Calculated properties

| Formula | Symmetry | Case | Theory | Remark | Result | observed |
|---|---|---|---|---|---|---|
| InSSc2 | R3m | - | MACE-MPA-0 (machine-learned potential) | - | elastic modulus C44 45.33 GPa; Poisson's ratio (Voigt–Reuss–Hill average) 0.265; polycrystalline longitudinal elastic wave velocity v_l 5.000 km s⁻¹; transverse acoustic velocity v_T in polycrystalline form 2.827 km s⁻¹; Θ_D (elastic) 338.6 K | - |
| GaMn6Sn | P4/mmm | - | DFT-PBEsol | not the ground state; doubtful | elastic modulus C44 115.4 GPa; Poisson's ratio (Voigt–Reuss–Hill average) 0.280; polycrystalline longitudinal elastic wave velocity v_l 5.301 km s⁻¹; transverse acoustic velocity v_T in polycrystalline form 2.931 km s⁻¹; Θ_D (elastic) 416.8 K | - |
| CaMg4Sr5 | P4/mmm | - | PET-OMat-S (machine-learned potential) | - | elastic modulus C44 15.83 GPa; Poisson's ratio (Voigt–Reuss–Hill average) 0.242; polycrystalline longitudinal elastic wave velocity v_l 3.471 km s⁻¹; transverse acoustic velocity v_T in polycrystalline form 2.024 km s⁻¹; Θ_D (elastic) 197.2 K | - |
| AgO3Ta | Pm-3m | on the lattice of KTaO3 | DFT-r2SCAN | - | elastic modulus C44 68.42 GPa; Poisson's ratio (Voigt–Reuss–Hill average) 0.295; polycrystalline longitudinal elastic wave velocity v_l 6.158 km s⁻¹; transverse acoustic velocity v_T in polycrystalline form 3.322 km s⁻¹; Θ_D (elastic) 472.5 K | - |
| F6HfZn | P-31c | - | SevenNet-0 (machine-learned potential) | - | elastic modulus C44 33.51 GPa; Poisson's ratio (Voigt–Reuss–Hill average) 0.137; polycrystalline longitudinal elastic wave velocity v_l 3.546 km s⁻¹; transverse acoustic velocity v_T in polycrystalline form 2.299 km s⁻¹; Θ_D (elastic) 306.1 K | - |
| B2 AlCo | - | - | vdW-DF-cx | - | elastic modulus C44 149.7 GPa; Poisson's ratio (Voigt–Reuss–Hill average) 0.246; polycrystalline longitudinal elastic wave velocity v_l 7.401 km s⁻¹; transverse acoustic velocity v_T in polycrystalline form 4.297 km s⁻¹; Θ_D (elastic) 632.1 K | Debye temperature 630 K (calorimetric, adiabatic low-temperature calorimetry) |
| BaPb3Pd | I4mm | - | DFT-HSE06 | - | elastic modulus C44 15.84 GPa; Poisson's ratio (Voigt–Reuss–Hill average) 0.367; polycrystalline longitudinal elastic wave velocity v_l 2.672 km s⁻¹; transverse acoustic velocity v_T in polycrystalline form 1.226 km s⁻¹; Θ_D (elastic) 132.4 K | - |
| CuGa2Ir4Mn | P4/mmm | - | PET-OMat-S (machine-learned potential) | not the ground state | elastic modulus C44 126.6 GPa; Poisson's ratio (Voigt–Reuss–Hill average) 0.325; polycrystalline longitudinal elastic wave velocity v_l 4.750 km s⁻¹; transverse acoustic velocity v_T in polycrystalline form 2.419 km s⁻¹; Θ_D (elastic) 336.5 K | - |
| Al3ReSc2Ti2 | I-4m2 | - | PET-OMat-S (machine-learned potential) | - | elastic modulus C44 83.51 GPa; Poisson's ratio (Voigt–Reuss–Hill average) 0.310; polycrystalline longitudinal elastic wave velocity v_l 5.706 km s⁻¹; transverse acoustic velocity v_T in polycrystalline form 2.993 km s⁻¹; Θ_D (elastic) 386.3 K | - |
| LaLuO6Ru2 | R3 | - | SevenNet-0 (machine-learned potential) | doubtful: it relaxed to a cell whose proportions differ from the given one's by over 8% | elastic modulus C44 37.60 GPa; Poisson's ratio (Voigt–Reuss–Hill average) 0.355; polycrystalline longitudinal elastic wave velocity v_l 4.594 km s⁻¹; transverse acoustic velocity v_T in polycrystalline form 2.179 km s⁻¹; Θ_D (elastic) 310.8 K | - |
| AgCrZr2 | P4/mmm | - | MACE-MPA-0 (machine-learned potential) | doubtful: it relaxed to a cell whose proportions differ from the given one's by over 8% | elastic modulus C44 33.35 GPa; Poisson's ratio (Voigt–Reuss–Hill average) 0.336; polycrystalline longitudinal elastic wave velocity v_l 4.239 km s⁻¹; transverse acoustic velocity v_T in polycrystalline form 2.106 km s⁻¹; Θ_D (elastic) 264.5 K | - |
| AsGaIn5P5 | P3m1 | - | PET-OMAD-S (machine-learned potential) | - | elastic modulus C44 26.46 GPa; Poisson's ratio (Voigt–Reuss–Hill average) 0.295; Vickers hardness predicted by an empirical model 4.556 GPa; polycrystalline longitudinal elastic wave velocity v_l 4.633 km s⁻¹; transverse acoustic velocity v_T in polycrystalline form 2.497 km s⁻¹; Θ_D (elastic) 283.9 K | - |
| AuPd2Pt | P4/mmm | - | DFT-HSE06 | - | elastic modulus C44 68.62 GPa | - |
| Mn2Rh3Sb | P-3m1 | - | PET-OMat-S (machine-learned potential) | - | elastic modulus C44 37.86 GPa; Poisson's ratio (Voigt–Reuss–Hill average) 0.386; polycrystalline longitudinal elastic wave velocity v_l 4.755 km s⁻¹; transverse acoustic velocity v_T in polycrystalline form 2.047 km s⁻¹; Θ_D (elastic) 278.1 K | - |
| O3SeZn4 | I-42m | on the lattice of Zn4O3S | MACE-MPA-0 (machine-learned potential) | - | elastic modulus C44 46.06 GPa; Poisson's ratio (Voigt–Reuss–Hill average) 0.388; polycrystalline longitudinal elastic wave velocity v_l 5.402 km s⁻¹; transverse acoustic velocity v_T in polycrystalline form 2.314 km s⁻¹; Θ_D (elastic) 324.0 K | - |
| Nb3CrAl2C2 | P3m1 | - | SevenNet-0 (machine-learned potential) | - | elastic modulus C44 60.15 GPa; Poisson's ratio (Voigt–Reuss–Hill average) 0.352; polycrystalline longitudinal elastic wave velocity v_l 6.367 km s⁻¹; transverse acoustic velocity v_T in polycrystalline form 3.040 km s⁻¹; Θ_D (elastic) 423.2 K | - |